formula  space group  measured  functional  remark  bulk modulus [GPa]
KPb2Cl5  P21/c  -  r2SCAN+D3  it relaxed far from the starting structure  28
Cu6Sn5  C2/c  bulk modulus 84.4 GPa (ultrasonic pulse-echo)  B3LYP  -  69